GGA-PBEsol gives cubic rubidium hexafluorogermanate (remark: without LO-TO splitting) an ω_max(Γ) of 576 cm-1.
PET-OMat-S (machine-learned potential) gives LaLuO3 (P-6m2) (remark: without LO-TO splitting) an ω_max(Γ) of 607 cm-1.
MACE-MPA-0 (machine-learned potential) gives B2 cobalt monoaluminide (Pm-3m) (remark: without LO-TO splitting) an ω_max(Γ) of 289 cm-1.
GGA-PBEsol predicts that NiBiSe (P213) (remark: without LO-TO splitting) has an ω_max(Γ) of 207 cm-1.
PET-OMat-S+D3(BJ) (machine-learned potential) predicts that CdZn2SeTe2 (I-4m2) (remark: without LO-TO splitting) has an ω_max(Γ) of 197 cm-1.
GGA-PBEsol gives Cu2RhAg (P3m1) (remark: without LO-TO splitting) an ω_max(Γ) of 254 cm-1.
GGA-PBEsol predicts that chalcopyrite copper indium ditelluride (at 3 GPa) (remark: without LO-TO splitting) has an ω_max(Γ) of 204 cm-1.
GGA-PBEsol gives tantalum monoarsenide (I41md) (remark: without LO-TO splitting) an ω_max(Γ) of 259 cm-1. Experiment gives TaAs (I41md) a highest zone-centre phonon of 260.9 cm⁻¹ (non-centrosymmetric body-centred tetragonal, single crystal, 300 K, polarized Raman scattering).
GGA-PBEsol gives 1T-niobium(IV) telluride (P-3m1) (remark: without LO-TO splitting) an ω_max(Γ) of 260 cm-1. In experiments on NbTe2 (monoclinic distorted 1T, C2/m), the highest zone-centre phonon is 254.1 cm⁻¹ (Raman spectroscopy).
r²SCAN predicts that TaNbC (P3m1) (remark: without LO-TO splitting) has an ω_max(Γ) of 635 cm-1.
PET-OMAD-S (machine-learned potential) predicts that rock-salt TlBr (Fm-3m) (remark: without LO-TO splitting) has an ω_max(Γ) of 60 cm-1. Experiment gives TlBr (Pm-3m) a zone-centre TO phonon of 43 cm⁻¹ (infrared reflectivity oscillator fit).
GGA-PBEsol predicts that B3 zinc monoxide (+3% equibiaxial strain in (111)) (remark: without LO-TO splitting) has an ω_max(Γ) of 363 cm-1. In experiments on unstrained ZnO (P63mc), the highest zone-centre phonon is 551.7 cm⁻¹ (single crystal, 10 K, inelastic neutron scattering).